tetragonal InTe (I4/mcm), (101) surface, 8.3 Å film; rev-vdW-DF2; E_vac − E_VBM: 4.6 eV
Zn2AsI (P3m1), (11-20) surface, 6.2 Å film; PBEsol; E_vac − E_VBM: 5.4 eV
alpha-quartz GeO2(0001) (P3_121, no. 152), 9.6 Å thick; PBE; E_vac − E_VBM: 8.2 eV
AlAs, (110) thin film, ca. 14 Å thick, outermost arsenic exchanged for phosphorus; revPBE+D3; E_vac − E_VBM: 5.2 eV
rutile TiO2(101) (P4_2/mnm, no. 136), 12.5 Å thick; r2SCAN; E_vac − E_VBM: 6.9 eV [expt.: TiO2 (P42/mnm): ionisation energy = 7.57 eV (single crystal, (001) face, UPS work function plus XPS valence-band edge)]
SiO2, (10-10) thin film, ca. 7 Å thick, outermost oxygen exchanged for selenium; revPBE; E_vac − E_VBM: 5.9 eV
Na2MgCl4 (Pbam), (100) surface, 10.3 Å film; PBEsol; E_vac − E_VBM: 6.8 eV
ZrO2 (P42/nmc), (101) surface, 5.9 Å film; HSE06; E_vac − E_VBM: 7.6 eV
YSc2InN4(100) (I4/mmm, no. 139), 11.6 Å thick; PBEsol; E_vac − E_VBM: 3.8 eV
In2AlPAs2(010) (Imm2, no. 44), 6.2 Å thick; SCAN; E_vac − E_VBM: 5.2 eV
2H-SnS2 (P-3m1, no. 164), freestanding sheet, N = 5 layers; LDA; E_vac − E_VBM: 6.6 eV [expt.: SnS2 (P-3m1): ionisation energy = 6.44 eV (single crystal, 300 K, slight surface contamination, possible band bending, XPS)]
AlBN2(010) (Pmc2_1, no. 26), 10.1 Å thick; HSE06; E_vac − E_VBM: 6.0 eV
monoclinic GeP (C2/m), sheet, 2 layers; PBE0@PBE; E_vac − E_VBM: 5.8 eV
rock-salt NaCl(110) (Fm-3m, no. 225), 15.8 Å thick; HSEsol; E_vac − E_VBM: 7.3 eV [expt.: NaCl (Fm-3m): ionisation energy = 9 eV]
LiCuS2(100) (Pnnm, no. 58), 11.7 Å thick; PBE; E_vac − E_VBM: 6.0 eV
ordered Sc0.5Al0.5N(11-20) (R-3m, no. 166), 4.6 Å thick; PBE; E_vac − E_VBM: 3.6 eV
cubic GaN(110), 7.9 Å thick; r2SCAN; E_vac − E_VBM: 6.0 eV [expt.: GaN (P63mc): ionisation energy = 7.5 eV (p-type; sum of electron affinity and band gap)]
Li2Sr2CTe(100) (Pmn2_1, no. 31), 4.1 Å thick; LDA; E_vac − E_VBM: 2.5 eV
Ge2SiC(11-20) (R3m, no. 160), 3.5 Å thick; rSCAN; E_vac − E_VBM: 5.1 eV
WMoS2Te2 (Cm), sheet, 1 layer; HSE06@PBE (remark: doubtful); E_vac − E_VBM: 4.6 eV
GeSe2 (Fdd2), (100) surface, 12.7 Å film; HSE06@PBE; E_vac − E_VBM: 5.9 eV
ordered YSc0.5In0.5N2(100) (I4/mmm, no. 139), 4.8 Å thick; LDA; E_vac − E_VBM: 3.4 eV
ordered PbSe0.5Te0.5(001) (P-1, no. 2), 21.8 Å thick; r2SCAN; E_vac − E_VBM: 4.2 eV
Sr2MgH6, (10-10) thin film, thickness ≈ 9 Å, indices referred to the ordered cell; PBE; E_vac − E_VBM: 2.8 eV
ilmenite-type ZnSnO3(0001) (R-3, no. 148), 4.7 Å thick; PBEsol+D3(BJ); E_vac − E_VBM: 6.6 eV
ordered InSe0.5S0.5 (P-3m1, no. 164), freestanding sheet, N = 3 layers; PBE+D3(BJ) (remark: doubtful); E_vac − E_VBM: 5.6 eV
ordered Sb2S0.5SeTe1.5, freestanding sheet; LDA (remark: doubtful); E_vac − E_VBM: 5.1 eV
In3AlGa2N6(10-10) (P31m, no. 157), 10.1 Å thick; PBE; E_vac − E_VBM: 5.4 eV
BP (P6_3/mmc, no. 194), freestanding sheet, 1L; HSE06; E_vac − E_VBM: 5.4 eV
LiCl, (10-10) thin film, ca. 14 Å thick, outermost chlorine exchanged for iodine; HSE06@PBE; E_vac − E_VBM: 6.3 eV
ordered InP0.5As0.5(11-20) (P3m1, no. 156), 6.3 Å thick; PBEsol; E_vac − E_VBM: 5.4 eV
InGaAlP3 (Cm), (010) surface, 5.9 Å film; PBEsol; E_vac − E_VBM: 5.5 eV